Na2ScBiSe2S2 (P2/m), +1% biaxial strain in the (001) plane
functional: vdW-DF-cx
remark: doubtful
mean electron mass: 0.78 m_e

PAt3 (R-3), -0.75% biaxial strain in the (0001) plane
functional: HSE06+D3(BJ)
volume: 36.4 Å³/atom

MnCo3Al2 (P-3m1)
functional: r2SCAN
net moment: 0.74 μB/atom

KAlO2 (Pbca), -1.6% biaxial strain in the (001) plane
functional: HLE16
mean electron mass: 0.53 m_e

ScTe (P63/mmc), +1.5% biaxial strain in the (10-10) plane
functional: HISS
volume: 25.3 Å³/atom
lab value: unstrained ScTe (P63/mmc): volume = 24.71 Å³/atom (293 K, diffraction)

SrCd5Bi4 (P-3m1), +0.5% uniaxial strain along [11-20]
functional: r2SCAN
mean transverse strain: -0.186 %

C8H18N2O4 (C2/m)
functional: AK13
remark: doubtful
hole mass (harmonic mean over directions): 5.629 m_e

Rb2I3BrF2 (I4mm)
functional: r2SCAN
density: 4.029 g/cm³
mean distance to the nearest neighbour: 2.586 Å
lattice constant a: 5.912 Å
lattice constant c: 15.79 Å
mean distance from the Rb site to its 4 nearest neighbours: 2.976 Å

TiIrSi (Pnma), under an applied pressure of 5 GPa
functional: r2SCAN
longest distance from Si to its first shell of neighbours: 2.697 Å
change in volume: -2.105 %

InAl5As3P3 (P3m1), -0.75% axial strain in the [11-20] direction
functional: SevenNet-l3i5 (machine-learned potential)
volume: 22.9 Å³/atom

PrAgAl3 (I4mm)
functional: TM
remark: doubtful: the cell isn't fully relaxed
energy of formation: -0.39 eV/atom

MnAu6Li (C2/m)
functional: PBEsol
density: 16.05 g/cm³
mean distance to the nearest neighbour: 2.795 Å
lattice constant a: 9.117 Å
lattice constant b: 3.963 Å
lattice constant c: 7.905 Å
β of the conventional cell: 115.7 °

TaSe5 (Cmcm), +1% (100) biaxial strain
functional: r2SCAN+D3(BJ)
longest distance from Ta to its first shell of neighbours: 2.671 Å
strain normal to the (100) plane: -0.386 %

Sr10N4SeS3 (P1), -2% (010) biaxial strain
functional: MS0
mean electron mass: 0.34 m_e

Sc4S3 (Cmmm), [010]–[100] shear strain: +1.12%
functional: r2SCAN
mean distance to the nearest neighbour: 2.552 Å
shortest distance from Sc to its first shell of neighbours: 2.551 Å
longest distance from Sc to its first shell of neighbours: 2.575 Å

Zr4ZnC2Bi (P-6m2), +2% (10-10) biaxial strain
functional: PBEsol
calculated band gap: 0.00 eV